First-principles data

According to rSCAN, B₂NP (space group P6̄m2, hexagonal) (at 1.5 GPa) has a hole effective mass mh* harmonically averaged over directions of 0.118 m0.
At the DFT (PBEsol) level, Li₃SbO₄ (space group I4/mmm, tetragonal) (+2.4% biaxial strain in the (001) plane) shows a relative change in the (001) interplanar spacing of -1.966 %.
According to DFT (PBE), CoNiCu₂ (space group Pmm2, orthorhombic) (+1% uniaxial strain along [001]) has an a of 2.483 Å, a lattice parameter b of 4.217 Å, a c lattice constant of 4.406 Å, a D_calc of 8.810 g/cm^3, an average nearest-neighbor distance of 2.483 Å and a smallest first-neighbour distance of cobalt of 2.483 Å.
According to r2SCAN meta-GGA, CsLiAu2Cl6 (space group I-4m2) (at 3 GPa) (remark: doubtful) has an average nearest-neighbor distance of 2.577 Å.
According to DFT (PBE), Ti4MoCN4 (space group Imm2) (+2.25% uniaxial strain along [010], other dimensions held) has an electronic DOS in a window of about ±0.2 eV centered on the Fermi energy of 0.491 states/eV per atom, a strain energy Es of 8.818 meV/atom and a uniaxial stress (+ tensile, − compressive) of 11.77 GPa.
At the r2SCAN meta-GGA level, BaAl₄ (space group I4/mmm, tetragonal) (+1.5% biaxial strain in the (001) plane) shows a theoretical VBM–CBM gap of 0.00 eV.
According to r2SCAN meta-GGA, CsK (space group Pm-3m) (-3% biaxial strain in the (001) plane) has a volume of 98.0 Å^3/atom.
At the DFT-LDA level, NaMnBi (space group P4/nmm) (+1.5% biaxial strain in the (110) plane) shows a theoretical VBM–CBM gap of 0.31 eV.
According to DFT (PBE), AgIn (space group P3̄m1, trigonal) has a volume of 22.0 Å^3/atom.
According to DFT (PBE), Au₃Ag₃Sn₂ (space group P6̄m2, hexagonal) (on the lattice of Au3Cu3Sn2) has an electronic DOS in a window of about ±0.2 eV centered on the Fermi energy of 0.253 states/eV per atom.
According to PET-OMat-S (machine-learned potential), Ni2CuAg (space group Amm2) has a volume of 12.7 Å^3/atom.
According to DFT (PBE), Lu₂CoGa₃ (space group P6₃/mmc, hexagonal) has a heat of formation of -0.57 eV per atom.
According to DFT (PBEsol), Hf₃Nb₅N₈ (space group Fmm2, orthorhombic) (-3% biaxial strain in the (001) plane) has a strain energy Es of 42.15 meV/atom and a direction-averaged in-plane stress σip (positive for tension) of -21.72 GPa.
At the DFT (PBEsol) level, ScSbGe₂Te₂ (space group P4mm, tetragonal) (+1% biaxial strain in the (001) plane) shows a relative change in the (001) interplanar spacing of -0.862 %.
At the r2SCAN meta-GGA level, cubic perovskite CaMoO₃ (at 2 GPa) shows a volume of 12.0 Å^3/atom. In experiments on CaMoO3 (Pnma) at ambient pressure, the volume is 11.84 Å³/atom (diffraction).
At the HSE06@PBE level, tetragonal Ru2Si3 (space group P-4c2) (-4.5% uniaxial strain along [001], other dimensions held) shows a theoretical VBM–CBM gap of 0.67 eV. Measurements on unstrained Ru2Si3 (tetragonal (high-temperature), P-4c2) find a band gap of 0.44 eV (high-temperature phase, from resistivity, resistivity vs temperature).